DFT results

- hexagonal Ga1 Pt1 Zr1 (P6_3/mmc, No. 194), +1.5% uniaxial strain along [11-20]: DFT (r2SCAN) lattice constant c 5.964 Å, calculated density 11.42 g/cm^3, average nearest-neighbor distance ⟨dNN⟩ 2.696 Å, min. Pt–1NN distance 2.566 Å, longest Pt–X distance (X = first-shell neighbor) 2.594 Å, mean strain normal to the load axis -0.513 %
- cubic Te1 Zn1 (F-43m, No. 216), +2.4% uniaxial strain along [001], other dimensions held: revTPSS strain energy 0.045 meV atom⁻¹, applied uniaxial stress (σ > 0 for tension) 1.629 GPa
- Zr2AgAuZn2 (P-6m2): rVV10 calculated Eg 0.00 eV
- α-B (R-3m, No. 166), +0.75% uniaxial strain along [11-20]: DFT (PBEsol) V/N 7.2 Å3/atom; vs experiment: unstrained B (R-3m): volume = 7.32 Å³/atom (diffraction)
- tetragonal B2 Ti2 W1 (P4/mbm, No. 127): vdW-DF-cx DOS within ~0.2 eV of EF 0.456 states/eV per atom
- rhombohedral C1 Cs1 O3 (R-3c, No. 167): DFT (PBEsol) ΔHf -1.43 eV/atom
- Zn4SSe3 (R3m): DFT (r2SCAN) V/N 21.9 Å3/atom
- trigonal C1 N3 Ta3 V1 (P3m1, No. 156), on the lattice of VW3CN3: DFT-LDA DOS within ~0.2 eV of EF 0.381 states/eV per atom
- tetragonal La1 N1 Ni1 Si1 (P4/nmm, No. 129): SevenNet-l3i5 (machine-learned potential) B0 137 GPa
- CsTlAg2Br3Cl (P1): DFT (r2SCAN) average electron effective mass 1.45 m_e
- hexagonal LiIO3: vdW-DF3-opt2 V/N 12.9 Å3/atom; vs experiment: volume = 13.44 Å³/atom (diffraction)
- monoclinic Cs1 In1 Rb1 Te2 Tl1 (Pm, No. 6): PBEsol+D3(BJ) (remark: doubtful: it includes the strain energy of another functional's geometry) ΔH_mix relative to Cs2TlInTe2 (Pm) and Rb2TlInTe2 (Pm) -3.045 meV atom⁻¹
- monoclinic Cu1 In3 Sr2 (Cm, No. 8): DFT-LDA (remark: doubtful: it includes the strain energy of another functional's geometry) ΔHf -0.39 eV/atom
- tetragonal Fr1 Ga1 O2 (I-42d, No. 122), -3.6% biaxial strain in the (001) plane, other dimensions held: SG4 ε∞ (isotropic average) 3.892, n_avg (long-wavelength limit, mean over directions) 1.973, ne − no -0.012
- orthorhombic Fe1 Ni4 (Immm, No. 71): SCAN (remark: doubtful: it includes the strain energy of another functional's geometry) ΔHf -0.07 eV/atom
- orthorhombic Al3 As2 In2 Sb3 (Imm2, No. 44), on the lattice of In2Ga3As2Sb3: DFT (r2SCAN) (remark: without LO-TO splitting) maximum zone-center phonon frequency (no LO-TO splitting) 345 1/cm
- tetragonal Mg2 Pt3 Zr1 (P4/mmm, No. 123), on the lattice of Mg2TaPt3: optB86b-vdW DOS within ~0.2 eV of EF 0.392 states/eV per atom
- rhombohedral ordered Cd0.5Zn0.5S (R3m, No. 160), +3% shear strain between [0001] and [11-20]: HISS calculated min. direct gap 2.905 eV, strain energy 1.353 meV atom⁻¹, shear stress τ 0.650 GPa
- rutile SnO2, +1.5% biaxial strain in the (100) plane, other dimensions held: OFR2 calculated min. direct gap 0.705 eV; vs experiment: unstrained SnO2 (P42/mnm): band gap = 3.6 eV (bulk)
- tetragonal Ca1 H4 K1 Rb1 (I4mm, No. 107): r²SCAN+D3(BJ) total (electronic + ionic) dielectric constant 10.1
- hexagonal Al2 Nb1 (P6/mmm, No. 191): DFT (r2SCAN) (remark: without LO-TO splitting) maximum zone-center phonon frequency (no LO-TO splitting) 394 1/cm
- cubic Ag1 Br3 I1 Na3 (Pm-3m, No. 221): PET-OMAD-S (machine-learned potential) ΔHf -1.23 eV/atom
- hexagonal Ba1 Rh1 (P6_3/mmc, No. 194): hybrid DFT (HSE06) V/N 30.1 Å3/atom
- tetragonal Ag1 Na1 S1 (P4/nmm, No. 129): DFT (r2SCAN) V/N 19.6 Å3/atom